Formula & Space group & Functional & Remark & Formation energy [eV per atom] & lab value \\
\hline
orthorhombic AgBaGa$_{2}$Pb & Imm2, no. 44 & rMS-RPBEl & doubtful: it includes the strain energy of another functional's geometry & -0.37 & - \\
triclinic H$_{16}$O$_{4}$P$_{2}$Sn$_{6}$ & P$\bar{1}$, no. 2 & vdW-DF-cx & doubtful: it includes the strain energy of another functional's geometry & -0.23 & - \\
MgCoGaO4 & Imma & BEEF-vdW & doubtful: it includes the strain energy of another functional's geometry & -1.87 & - \\
rhombohedral Be$_{2}$Mg$_{5}$Se$_{3}$Te$_{4}$ & R3m, no. 160 & PET-OMat-S+D3(BJ) (machine-learned potential) & - & -0.80 & - \\
tetragonal Al$_{4}$CoRh$_{2}$ & P4/mmm, no. 123 & r2SCAN-L & - & -0.76 & - \\
Mg3CdHf4Au6 & Pm & rVV10 & - & -0.34 & - \\
trigonal In$_{4}$Pb & P$\bar{3}$m1, no. 164 & PET-MAD-S 1.6 (machine-learned potential) & - & 0.02 & In0.8Pb0.2 (alloy, I4/mmm): formation enthalpy 0.7949 kJ/mol (315 K, liquid tin solution calorimetry) \\
rhombohedral AlAu$_{6}$ & R$\bar{3}$, no. 148 & DFT-r2SCAN & - & -0.08 & - \\
Sr3CaZr4O12 & P-42m & DFT-HSE06 & - & -3.44 & - \\
monoclinic As$_{4}$CdGa$_{4}$Se & Cm, no. 8 & SevenNet-0 (machine-learned potential) & - & -0.39 & - \\
rhombohedral Bi$_{2}$CdCl$_{12}$Cs$_{4}$ & R$\bar{3}$m, no. 166 & rSCAN & doubtful: it includes the strain energy of another functional's geometry & -1.73 & - \\
monoclinic CaFO & C2/m, no. 12 & optPBE-vdW & - & -3.21 & - \\
cubic Au$_{2}$ScZn & Fm$\bar{3}$m, no. 225 & DFT-HSE06 & - & -0.63 & - \\
Y3Se2 & R-3m & MS1 & - & -1.49 & - \\
monoclinic Ge$_{3}$PbTe$_{4}$ & Pm, no. 6 & MACE-MPA-0 (machine-learned potential) & - & -0.17 & - \\
trigonal S$_{6}$Sn$_{3}$Te$_{2}$Ti & P3m1, no. 156 & rSCAN & doubtful: it includes the strain energy of another functional's geometry & -0.59 & - \\